With optPBE-vdW, we obtain for GaAl2BAs4 [Pm] a calculated smallest direct gap of 0.842 eV. Calculations on LaTeF [P63/mmc] with DFT-HSE06 yield a calculated smallest direct gap of 1.657 eV. With DFT-PBEsol, we obtain for Al2SSe2 [Imm2, no. 44] (on the lattice of Ga2SSe2) a calculated smallest direct gap of 2.064 eV. With DFT-HSE06, we obtain for AgTlI2 [I4/mcm] (at 3 GPa) a calculated smallest direct gap of 1.798 eV. Calculations on HfSn2O6 [P-31m, no. 162] (-1.2% uniaxial strain along [0001]) with DFT-r2SCAN yield a calculated smallest direct gap of 3.650 eV. With LDA (VWN), we obtain for InP (-0.75% biaxial strain in the (110) plane) a calculated smallest direct gap of 0.379 eV. In the lab, unstrained InP (F-43m) shows a band gap of 1.3 eV (300 K). With HSEsol, we obtain for chalcopyrite BeGeN2 a calculated smallest direct gap of 4.416 eV. When BeGeN2 (Pmc21) is measured, the band gap is 4.9 eV (powder, diffuse reflectance). Calculations on InGaAl2N4 [P-42m, no. 111] with r2SCAN+D3(BJ) yield a calculated smallest direct gap of 2.424 eV. With DFT-HSE06, we obtain for Al4CN2O [I-42m, no. 121] (at 6 GPa) a calculated smallest direct gap of 3.631 eV. Calculations on BiVO4 [I41/amd, no. 141] (on the lattice of YVO4) with DD-r2SCANH yield a calculated smallest direct gap of 3.709 eV. Calculations on PN [C2/m] with DD-r2SCANH yield a calculated smallest direct gap of 3.323 eV. Calculations on MgTe [F-43m, no. 216] (+2% uniaxial strain along [001], other dimensions held) with evGW@r2SCAN yield a calculated smallest direct gap of 4.304 eV. In the lab, unstrained MgTe (F-43m) shows a band gap of 3.5 eV (quoted in the Experimental column of Table 1). Calculations on CdHgBe2Te4 [P3m1, no. 156] with DFT-HSE06 yield a calculated smallest direct gap of 1.363 eV. With DSH, we obtain for CsNaOsO4 [I-4, no. 82] (-0.5% biaxial strain in the (100) plane) a calculated smallest direct gap of 5.164 eV. Calculations on Al4NP3 [Amm2, no. 38] (at 4 GPa) with DFT-HSE06 yield a calculated smallest direct gap of 0.449 eV. With HSE06+D3, we obtain for HfMo2O8 [P-3m1, no. 164] (-3.6% biaxial strain in the (0001) plane) a calculated smallest direct gap of 4.901 eV, an energy relative to the unstrained cell of 18.15 meV/atom and a mean in-plane stress, positive in tension of -4.831 GPa. Calculations on SrZnC2O6 [R-3] (+1.5% biaxial strain in the (10-10) plane, other dimensions held) with DD-PBE0 yield a calculated smallest direct gap of 8.671 eV. With r2SCAN0, we obtain for galena (PbS) [Fm-3m, no. 225] (+2% biaxial strain in the (111) plane, other dimensions held) a calculated smallest direct gap of 1.779 eV, an energy relative to the unstrained cell of 7.814 meV/atom and a mean in-plane stress, positive in tension of 2.518 GPa. In the lab, unstrained PbS (rocksalt, Fm-3m) shows a smallest direct gap of 0.41 eV (300 K, direct). With DFT-PBEsol, we obtain for HfSnO4 [I-4m2] a calculated smallest direct gap of 3.397 eV. With DFT-HSE06, we obtain for ScS2 [C2/m, no. 12] a calculated smallest direct gap of 2.667 eV. With PBEsol0, we obtain for PtN2O2 [R-3m, no. 166] (+1.5% biaxial strain in the (0001) plane) a calculated smallest direct gap of 4.571 eV. With DFT-PBEsol, we obtain for GaAlN2 [P4/nmm] a calculated smallest direct gap of 2.221 eV. With r2SCAN+SOC, we obtain for BAl3P3As [Pm, no. 6] a calculated smallest direct gap of 0.977 eV. Calculations on c-BN (-2.4% uniaxial strain along [001]) with DFT-PBEsol yield a calculated smallest direct gap of 8.567 eV. As measured, BN (hexagonal layered, P63/mmc) has a smallest direct gap of 6.36 eV (film, 300 K, photocurrent excitation spectroscopy).